DFT results

compound; space group; system; functional; remark; result; measured
orthorhombic Co2PtNi; Amm2, No. 38; (100) in-plane biaxial strain of -1.5%; r2SCAN; -; largest on-site spin moment 2.034 μB; -
rhombohedral Mn2Pb3Se3Te2; R-3m, No. 166; -; HSE06; -; largest on-site spin moment 4.573 μB; -
rhombohedral CrSbF6; R-3, No. 148; lattice fixed to that of MoSbF6; r2SCAN; -; largest on-site spin moment 2.872 μB; -
Ag2MnSeO6; R3; on the lattice of Ag2MnTeO6; LAK; -; largest on-site spin moment 3.000 μB; -
MnCr2SiSe6; R3; +2% biaxial strain in the (0001) plane, other dimensions held; r2SCAN; -; "largest on-site spin moment 4.449 μB; strain energy 9.225 meV atom⁻¹; average of the two in-plane principal stresses (tension taken as positive) 3.430 GPa"; -
tetragonal MnBeSe2; P-4m2, No. 115; 120° spin spiral; HSE06; -; "largest on-site spin moment 4.417 μB; energy difference ΔE with respect to the FM-initialised solution -80.71 meV per Mn atom"; -
triclinic C7H7Cl2CuN7; P-1, No. 2; at p = 1.5 GPa; HSE06+D3(BJ); -; largest on-site spin moment 0.689 μB; -
tetragonal FeCuAl; P4/nmm, No. 129; two-up, two-down spin sequence; PBEsol+SOC; -; "largest on-site spin moment 1.570 μB; magnitude of the largest atomic orbital magnetic moment 0.048 μB; energy difference E − E(ferromagnetic start) 133.7 meV per Fe atom"; -
triclinic FeGe2F6; P-1, No. 2; -; LDA+U; -; largest on-site spin moment 3.637 μB; -
monoclinic LiLa2RuO6; C2/m, No. 12; (001) in-plane biaxial strain of -3.6%; HLE16; -; largest on-site spin moment 2.028 μB; unstrained LiLa2RuO6 (P21/c): ordered moment = 2.2 μB (for Ru, give or take 0.2, by neutron diffraction)
monoclinic Fe2Te3O12; P21/c, No. 14; -; r2SCAN; not the ground state; largest on-site spin moment 4.062 μB; -
tetragonal ScTi2BiO6; I4mm, No. 107; -; HSE06; -; largest on-site spin moment 0.849 μB; -
rhombohedral ScFeO3; R-3c, No. 167; -; HSE06; -; largest on-site spin moment 0.965 μB; ScFeO3 (R3c): ordered moment = 3.71 μB (for Fe, 5 K, neutron powder diffraction)
MnSO4; Cmcm; -; optB86b-vdW; -; largest on-site spin moment 4.532 μB; ordered moment = 4.8 μB (for Mn, at 4.2 K, by neutron diffraction, on a polycrystal)
Rb3MnO4; I-42m; at 0.5 GPa; HSE06; -; largest on-site spin moment 1.794 μB; -
tetragonal Li2BaCrO4; I-42m, No. 121; 90° spin spiral; r2SCAN; -; "largest on-site spin moment 1.508 μB; relative energy (ferromagnetic start = 0) -0.543 meV per Cr atom"; -